First-principles data

crystal, space group, case, experimental value, theory, remark, result
RaNiBr6, R-3m, -, -, MVS, -, N(E) within ~0.2 eV of E_F 0.449 states/eV per atom
Ag2MgSnS3Se, Cm, -, -, vdW-DF3-opt1, -, mean atomic volume 24.2 A^3/atom
Mg2Hg3Se3Te2, R3m, +1.5% biaxial strain in the (0001) plane, -, PBEsol+D3(BJ), -, mean atomic volume 29.9 A^3/atom
LaNdIn2O2, Imma, -, -, r²SCAN, -, magnetic moment per atom 0.55 μB per atom
Cu2ZnSnSe3Te, Cm, "biaxially strained by +2.4% in the (001) plane, cell otherwise fixed", -, TM, -, N(E) within ~0.2 eV of E_F 0.078 states/eV per atom
AgAlS2 (silver aluminium sulfide), P3m1, biaxially strained by -1.6% in the (11-20) plane, unstrained AgAlS2 (P3m1): volume 18.14 Å³/atom (diffraction), PBEsol, -, mean atomic volume 17.6 A^3/atom
BaS2 (barium disulfide), Immm, biaxially strained by +1.2% in the (010) plane, "BaS2 (C2/c): band gap 2.72 eV (nanostructure, diffuse reflectance)", DD-PBE0, -, calculated energy gap 2.53 eV
Ba4N2FI, R-3m, in the Ba4N2FBr lattice, -, HSE06, -, "calculated direct gap E_g,dir 1.814 eV"
YAl2InO6, R-3, -, -, PBEsol, -, static dielectric constant κ 12.9
B5PAsSb3, R3m, biaxially strained by -1.5% in the (10-10) plane, -, r²SCAN, -, wavenumber of the lowest-lying optical phonon at the Brillouin zone centre (negative if imaginary) 72.81 cm-1
TiZr2Si2, P4/mbm, in the TiTa2Si2 lattice, -, WC, -, N(E) within ~0.2 eV of E_F 0.883 states/eV per atom
AgMn2InTe4, I-42m, -, -, MS0, -, maximum local spin moment 4.341 μB
GdInAl3, I4mm, -, -, PBEsol, not the ground state, elastic tensor component C44 -4.30 GPa; maximum local spin moment 6.966 μB
ZnHfS3, R-3c, -, -, r²SCAN, -, direction-averaged optical dielectric constant 8.143; directionally averaged long-wavelength refractive index 2.854
Tl2ZrCl4IBr, Cm, -, -, rSCAN, doubtful: it includes the strain energy of another functional's geometry, "energy of mixing ΔE_mix (reference states: Tl2ZrCl4Br2 and Tl2ZrCl4I2, both in space group C2/m) 2.555 meV per atom"
CaMg3La2, P4/mmm, -, -, MACE-MPA-0 (machine-learned potential), -, wavenumber of the lowest-lying optical phonon at the Brillouin zone centre (negative if imaginary) 61.95 cm-1
Ir5Cd, P4/mmm, -, -, optB88-vdW, -, N(E) within ~0.2 eV of E_F 1.005 states/eV per atom
Hf4GaGe, I422, -, -, SevenNet-0 (machine-learned potential), -, highest phonon frequency at q = 0 for the cell used in the calculation 225.6 cm-1
InAl3SbAs3, P3m1, -, -, LC-ωPBE, -, calculated energy gap 5.60 eV
SrLa2SnO6, R3, -, -, HSE06, -, "calculated direct gap E_g,dir 5.468 eV"
SnPbAuBr7, P1, -, -, vdW-DF-cx, doubtful, effective mass of electrons 1.26 m_e
Hf2TiAl, P4/mmm, -, -, MACE-MPA-0 (machine-learned potential), -, bulk modulus B 131 GPa
Cd4HgZnSe6, P3m1, -, -, r²SCAN+SOC, -, effective mass of electrons 0.07 m_e
BaCdOPo, P63mc, +2.25% biaxial strain in the (10-10) plane, -, DD-RSH-CAM, "doubtful: the k-mesh, or the interpolation on it, may be too coarse", "calculated direct gap E_g,dir 1.286 eV"
TaNi2In, Fm-3m, -, -, PBEsol, -, mean atomic volume 14.2 A^3/atom
N3SO2F (fluorosulfuryl azide), Cc, -, "a = 7.002, b = 13.512, c = 5.017 Å (150 K, X-ray diffraction, on the paper's own axes)", r²SCAN+D3(BJ), doubtful: two programs disagree under rVV10, lattice parameter a 6.908 Å; b lattice parameter 13.35 Å; lattice parameter c 4.940 Å
HfSnPt2Se8, P2/m, -2.4% strain applied along the [100] axis, -, LDA, -, mean atomic volume 21.9 A^3/atom
Ca2Co4B4ON, Cmmm, -1.2% uniaxial strain along [100], -, TASK, -, N(E) within ~0.4 eV of E_F 0.458 states/eV per atom
Nb3HfCN3, P4mm, -, -, MS1, -, formation energy per atom -1.04 eV per atom
TaNiCu, P-6m2, -, -, r²SCAN, -, mean atomic volume 13.1 A^3/atom
WNi3, P63/mmc, -, -, AM05, -, formation energy per atom -0.06 eV per atom
BiGaF6, R-3, -, -, PET-MAD-S 1.6 (machine-learned potential), -, bulk modulus B 22 GPa